crystal, space group, system, measured, functional, remark, result
Fe2CoPtNi8, Amm2, -2.4% uniaxial strain along [001], -, PET-OMat-S (machine-learned potential), -, volume per atom 11 Å³/atom
Sc2GeHfO6, #148, external pressure of 3 GPa, -, GGA-PBEsol, -, a-axis lattice constant 5.469 Å; c 14.85 Å; ρ 5.662 g/cm3; mean distance to the closest neighbouring atom 2.049 Å; mean bond length between the Ge site and its 6 nearest neighbours 2.302 Å
InGaS2, P-6m2, +1.5% biaxial strain in the (0001) plane, -, PBE+D3(BJ), without LO-TO splitting, maximum zone-center phonon frequency (no LO-TO splitting) 323 1/cm
TaBiSn2O6, #25, -, -, rev-vdW-DF2, -, volume per atom 17 Å³/atom
SiO2, C2/c, -, volume = 17.22 Å³/atom (diffraction), GGA-PBE, -, volume per atom 16 Å³/atom
GaAlNd2O6, #148, biaxially strained by +3% in the (0001) plane, -, HSE, -, largest single-site spin moment (m_max) 2.828 Bohr magnetons
Cu2ClBr, P3m1, -0.8% biaxial strain in the (0001) plane, -, GFN1-xTB (tight binding), -, "harmonic mean of the directional hole effective masses 3.792 m_e; elastic strain energy 0.637 meV atom⁻¹; average in-plane normal stress (+ tensile, − compressive) -0.565 GPa"
FeMoB8, #12, -, -, PET-OMat-S (machine-learned potential), -, K0 258 GPa
ZrVN2, R-3m, on the lattice of ZrTiN2, -, GGA-PBEsol, -, DOS within ~0.2 eV of EF 0.524 states/eV per atom; Fermi-surface average of vF 4.435 10⁵ m/s
CSi3, P3m1, -, -, Tersoff (force field), -, volume per atom 15 Å³/atom
ZrHf3Ba4S12, #2, uniaxial [001] strain of -1%, -, r²SCAN, -, a-axis lattice constant 7.042 Å; b lattice parameter 7.073 Å; c 9.866 Å; ρ 5.274 g/cm3; mean distance to the closest neighbouring atom 2.642 Å; shortest center-to-vertex distance in the Ba coordination polyhedron 3.149 Å
Co5Pd, #187, -, -, GGA-PBE, -, DOS within ~0.2 eV of EF 0.944 states/eV per atom; spin polarization near the Fermi level -66.07 %; largest single-site spin moment (m_max) 1.768 Bohr magnetons
rutile (TiO2), -, biaxially strained by -0.75% in the (001) plane, -, SevenNet-l3i5 (machine-learned potential), -, "elastic strain energy 1.214 meV atom⁻¹; average in-plane normal stress (+ tensile, − compressive) -2.445 GPa"
Nb2O5, #25, biaxially strained by -0.5% in the (010) plane, unstrained Nb2O5 (phase not stated): density = 4.55 g/cm³, GGA-PBEsol, -, a-axis lattice constant 3.789 Å; b lattice parameter 7.338 Å; c 6.153 Å; ρ 5.160 g/cm3; mean distance to the closest neighbouring atom 1.913 Å; shortest center-to-vertex distance in the Nb coordination polyhedron 1.880 Å
Zr2BiNaO6, #146, biaxially strained by -2% in the (10-10) plane, -, GGA-PBEsol, without LO-TO splitting, maximum zone-center phonon frequency (no LO-TO splitting) 778 1/cm
Al8Mn4Lu, #139, -, -, GGA-PBEsol, -, a-axis lattice constant 8.671 Å; c 4.876 Å; ρ 5.532 g/cm3; mean distance to the closest neighbouring atom 2.549 Å; shortest center-to-vertex distance in the Lu coordination polyhedron 2.949 Å; first-shell Lu bond distance (max.) 3.299 Å
HfBa2O4, #139, -, -, GGA-PBE, -, volume per atom 17 Å³/atom
NbNaO3, #38, uniaxial [010] strain of -2%, "unstrained NbNaO3 (Pbcm): smallest direct gap = 4.45 eV (295 K, spectroscopic ellipsometry)", HSE06@PBE, -, calculated Eg (direct) 4.783 eV
ZnCl2, #166, -, -, rev-vdW-DF2, -, G_VRH 12.98 GPa; VRH-averaged elastic modulus E 33.56 GPa; C11 76.62 GPa; C12 30.25 GPa; C13 9.74 GPa
HgPb3STe3, #156, -, -, GGA-PBEsol, -, ΔHf -0.2 eV atom⁻¹
Ti2CaBaO6, #123, fixed SrCaTi2O6 cell, -, GGA-PBEsol, -, calculated Eg (direct) 2.155 eV
Cd4Se3Te, P3m1, -1.5% uniaxial strain along [0001], -, r²SCAN, -, average Poisson strain 0.477 %
In2ScYO6, #164, -, -, MACE-MPA-0 (machine-learned potential), -, lowest optical phonon frequency at Γ (imaginary shown as negative) -108.4 1/cm
Er2Mn2Ge3, Cmcm, -, -, GGA-PBE, -, ΔHf -0.5 eV atom⁻¹